| crystal | symmetry | system | method | remark | result | measured |
|---|---|---|---|---|---|---|
| MnFe | - | (101) film, about 8 Å thick ({111} on the underlying cubic axes), with Pt for the outermost Mn | PBE | doubtful | spin polarisation near the Fermi level -8.07 %; largest spin moment on one atom 1.904 μB | - |
| (010)-oriented CGeSi$_{4}$ surface | No. 44 | 7.2 Å film | rev-vdW-DF2 | doubtful: it includes the strain energy of another functional's geometry | surface energy 1.23 J/m² | - |
| (010)-oriented ordered NbAs$_{0.5}$P$_{0.5}$ surface | No. 44 | 11.9 Å film | WC | - | density of states within about 0.2 eV of the Fermi level 0.538 states/eV per atom | - |
| ordered In$_{0.625}$Ga$_{0.375}$Te | No. 5 | - | LDA | - | volume 28.3 Å³ per atom | - |
| TiAg$_{2}$BaS$_{4}$ | No. 23 | neutral barium vacancy defect, 32-atom cell | LDA | - | calculated gap between filled and empty levels 0.000 eV | - |
| (001)-oriented rutile GeO$_{2}$ surface | No. 136 | 4.3 Å film | PBEsol+D3(BJ) | - | ionization potential 6.87 eV | - |
| (11$\bar{2}$0)-oriented NiPd$_{2}$IrSi$_{2}$ surface | No. 156 | 4.0 Å film | PBEsol | - | calculated band gap 0.00 eV | - |
| (110)-oriented FeMnV$_{2}$ surface | No. 123 | 4.0 Å film | PBEsol | - | density of states within about 0.2 eV of the Fermi level 1.036 states/eV per atom; spin polarisation near the Fermi level -6.05 %; largest spin moment on one atom 0.806 μB | - |
| (110)-oriented FeMnVTi surface | No. 99 | 8.1 Å film | PBEsol | doubtful | surface energy 3.07 J/m² | - |
| HfZr2CN2 | Imm2 | - | SevenNet-l3i5 (machine-learned potential) | - | energy of formation -1.51 eV per atom | - |
| ZrSeTe | No. 160 | freestanding sheet, 3 layers | PBE+D3(BJ) | - | mean distance to the nearest neighbour 2.768 Å; height between the outermost atoms 16.91 Å; mean spacing of the layers 6.678 Å | - |
| GeSb2Te4 | R3m | - | HSE06@PBE | doubtful | calculated widest gap near the Fermi level 0.379 eV; calculated gap between filled and empty levels 0.379 eV | - |
| AgCa | No. 63 | - | MACE-MPA-0 (machine-learned potential) | - | energy of formation -0.34 eV per atom | formation enthalpy = -56 kJ/mol (alpha-TlI type, solution calorimetry) |
| ordered In$_{0.75}$Ga$_{0.25}$P | No. 1 | - | r2SCAN | - | lattice constant a 4.089 Å; lattice constant b 7.094 Å; lattice constant c 7.104 Å | - |
| H$_{2}$CrO$_{2}$ | No. 36 | freestanding sheet, 2 layers | vdW-DF-cx | not the ground state | net moment 0.80 μB per atom | - |
| Ba3ZrSn2O9 | P4/mmm | - | r2SCAN | - | lattice constant a 4.168 Å; lattice constant c 12.44 Å | - |
| Sn$_{3}$MgO$_{4}$ | No. 25 | neutral oxygen vacancy defect (next to 2 Mg and 2 Sn), 32-atom cell | r2SCAN+D3(BJ) | - | calculated gap between filled and empty levels 0.000 eV | - |
| (10$\bar{1}$0)-oriented InMg$_{5}$ surface | No. 189 | 4.8 Å film | PET-OMat-S (machine-learned potential) | - | surface energy 0.69 J/m² | - |
| BaPbS2 | R-3m | - | PBEsol | - | bulk modulus 53 GPa | - |
| (11$\bar{2}$0)-oriented ordered In$_{0.4}$Ga$_{0.6}$As surface | No. 160 | 4.2 Å film | SevenNet-l3i5 (machine-learned potential) | - | surface energy 0.39 J/m² | - |
| Al$_{5}$Cu$_{4}$Ni | No. 8 | - | PBE | - | energy of formation -0.32 eV per atom | - |
| InF3 | R-3c | - | PBEsol | - | lattice constant c 14.48 Å; density 4.670 g/cm³; mean distance to the nearest neighbour 2.080 Å; mean distance from In to its 6 nearest neighbours 2.080 Å | a = 5.41, c = 14.377 Å (diffraction), density = 4.39 g/cm³ (hexagonal, 298 K) |
| ScGe2NbO8 | I-4 | neutral O vacancy (site 2 of 2), 24-atom cell, from the pure elements | PBEsol | - | defect formation energy 3.58 eV | - |
| kieserite-type MgH$_{2}$SeO$_{5}$ | No. 15 | neutral magnesium on the selenium site, 36-atom cell | PBE | - | mean outward shift of the defect site's first shell of neighbours 0.278 Å; largest shift of a host atom 0.330 Å | - |
| GaInSSe | No. 160 | arsenic on the selenium site, 1 in 7 | PBE+D3(BJ) | - | substitution energy 1.41 eV | - |
| Al$_{2}$Ga$_{3}$InN$_{6}$ | No. 115 | - | SevenNet-l3i5 (machine-learned potential) | - | elastic constant C44 120.6 GPa | - |
| GeBiSb3Te7 | P3m1 | neutral Te vacancy (site 2 of 7), 36-atom cell | rev-vdW-DF2 | - | mean outward shift of the defect site's first shell of neighbours -0.154 Å; largest shift of a host atom 0.158 Å | - |
| InTe | - | thin film exposing the (110) face, about 11 Å thick, with Cd for the outermost In | PBEsol | doubtful | density of states within about 0.2 eV of the Fermi level 0.394 states/eV per atom | - |
| PbBr$_{2}$ | No. 62 | freestanding sheet, 2 layers | LDA | - | ionization potential 7.11 eV | - |
| alpha-TiBr$_{3}$ | - | - | MACE-MPA-0 (machine-learned potential) | doubtful: it includes the strain energy of another functional's geometry | energy of formation -1.38 eV per atom | formation enthalpy = -551.9 kJ/mol (trigonal, 298 K) |
| (010)-oriented Sn$_{8}$AuPd surface | No. 21 | 5.8 Å film | PBEsol | doubtful | density of states within about 0.2 eV of the Fermi level 0.206 states/eV per atom | - |
| SiC3 | R3m | (11-20) surface, 8.5 Å film | PBEsol | - | mean distance to the nearest neighbour 1.584 Å; distance between the film's outermost nuclei 7.331 Å; shortest distance between two atoms 1.430 Å | - |